[r2SCAN meta-GGA] Fr2Cs3HBr4 (Cm): volume = 47.5 Å³/atom
[TM] Y2ZrInN (P4/mmm): volume = 20.6 Å³/atom
[DFT (PBEsol)] marcasite-type FeSe2, +1% (010) biaxial strain: volume = 16.2 Å³/atom [experimental value: unstrained FeSe2 (Pnnm): volume 16.51 Å³/atom (148 K, diffraction)]
[r2SCAN+D3(BJ)] AlInSSe2 (Cc): volume = 26.1 Å³/atom
[PET-OMAD-S (machine-learned potential)] Al5NP3As (Imm2): volume = 18.3 Å³/atom
[BEEF-vdW] ordered ScTe0.5S0.5 (R3m): volume = 21.4 Å³/atom
[MACE-MPA-0 (machine-learned potential)] Al3NPAs (P3m1), at 8 GPa: volume = 16.5 Å³/atom
[MACE-MPA-0 (machine-learned potential)] CuInSn2O6 (R3): volume = 12.8 Å³/atom
[HSE06 hybrid DFT] CaLaPd2As2 (P-3m1): volume = 21.8 Å³/atom
[DFT-LDA] TaCuGa2 (P4/mmm): volume = 14.0 Å³/atom
[SevenNet-l3i5 (machine-learned potential)] MgCu2SiSe3Te (Cm): volume = 23.9 Å³/atom
[r2SCAN-L] ZrPtZnIn (F-43m): volume = 18.1 Å³/atom
[r2SCAN meta-GGA] PbGe3 (P-4m2): volume = 27.1 Å³/atom
[HSE06 hybrid DFT] BaMgIn3 (I-4m2): volume = 29.6 Å³/atom
[r2SCAN meta-GGA] In2SnPb (I-4m2): volume = 28.1 Å³/atom
[r2SCAN meta-GGA] Ag2HgSnS2Se2 (Fmm2): volume = 26.4 Å³/atom